First-principles data

Compound, Space group, Case, experimental value, Functional, Remark, Computed min. direct gap [eV]
orthorhombic As2 S4 Sn1, Pnma, -, -, HSE06, -, 1.324
h-boron nitride, -, "uniaxial [1-100] strain of +2%, laterally clamped", "BN (hexagonal layered, P63/mmc): smallest direct gap = 6.36 eV (film, 300 K, photocurrent excitation spectroscopy)", vdW-DF-cx, -, 3.119
rhombohedral Ga2 I1 P1, R3m, -, -, GW (G₀W₀@PBEsol), -, 1.394
trigonal Cd1 I6 Pb2, P3m1, -, -, HSE06@PBE, -, 2.777
ScGe2SbTe5, P3m1, -2% biaxial strain in the (0001) plane, -, LDA, doubtful: the gap is so narrow that the bands may be crossed or inverted, 0.269
trigonal Al1 Cu2 Ga1 O4, P-3m1, [11-20] axis strained uniaxially by +1%, -, revTPSS, -, 2.166
trigonal Se1 Te3 W2, P3m1, "uniaxial [1-100] strain of -4.5%, laterally clamped", -, HSE06@PBE, -, 1.474
InNO4, P3221, "-3% uniaxial strain along [11-20], other dimensions held", -, PBE, -, 2.032